crystal & space group & case & theory & remark & result & experimental value \\
\hline
Co$_{2}$Fe$_{3}$Pd & P$\bar{3}$m1, #164 & - & optB86b-vdW & - & calculated bandgap 0.0 eV & - \\
Ti2Ru4IrAl3 & P4mm & -2.4% biaxial strain in the (001) plane & r²SCAN & - & calculated bandgap 0.0 eV & - \\
GaIn$_{5}$Se$_{6}$ & - & 2D form, biaxial in-plane strain ε = +4.8% & HSE06@PBE & - & calculated bandgap 1.3 eV & - \\
AlGaNSb & R3m, #160 & - & r2SCAN+D3(BJ) & - & DOS near E$_{F}$ (about ±0.2 eV) 0.294 states/eV per atom & - \\
BCCrEu & Pmmn, #59 & - & PBE+U & - & formation enthalpy 0.2 eV atom⁻¹ & - \\
rubidium bromide & Pm$\bar{3}$m, #221 & (001)-plane biaxial strain: +2%, cell clamped out of plane & PBEsol+D3(BJ) & - & static dielectric constant κ 7 & unstrained RbBr (rock salt, Fm-3m): static permittivity = 5 \\
cerium monoxide & R3m, #160 & external pressure of 9 GPa & PBE+D3(BJ) & not the ground state & net magnetic moment μ 0.1 μ_B/atom & - \\
spinel zinc manganese oxide & - & +2.4% uniaxial strain parallel to [001] & PBE & not the ground state & largest local magnetic moment (spin contribution) 3.827 μB & - \\
Al$_{3}$GaN$_{4}$ & Pm$\bar{3}$m, #221 & - & MACE-MPA-0+D3(BJ) (machine-learned potential) & - & mean atomic volume 9 Å³ per atom & - \\
dipotassium disilicate & I4$_{1}$/a, #88 & - & MACE-MPA-0 (machine-learned potential) & - & lowest optical-branch frequency at the BZ center (negative for an imaginary mode) -46.84 cm-1 & - \\
CuPt-ordered GaAlAs2 & R3m & +3.6% uniaxial strain along [0001], other dimensions held & PBE & - & elastic strain energy 11.75 meV/atom; uniaxial stress (tension positive) 4.383 GPa & - \\
Ir2Ni6GeSi3 & Pm & - & PET-OMat-S (machine-learned potential) & - & mean atomic volume 12 Å³ per atom & - \\
GaInN$_{3}$Sc & P3m1, #156 & - & PET-OMAD-S (machine-learned potential) & - & mean atomic volume 11 Å³ per atom & - \\
Bi$_{2}$O$_{9}$Pb$_{4}$ & P$\bar{3}$m1, #164 & - & SCAN & - & DOS near E$_{F}$ (about ±0.4 eV) 0.120 states/eV per atom & - \\
beta-Zr & Im-3m & - & MEAM (force field) & - & mean atomic volume 23 Å³ per atom & volume = 23.72 Å³/atom (diffraction) \\
AuK$_{2}$NbO$_{4}$ & P$\bar{6}$m2, #187 & - & MACE-MPA-0 (machine-learned potential) & - & mean atomic volume 18 Å³ per atom & - \\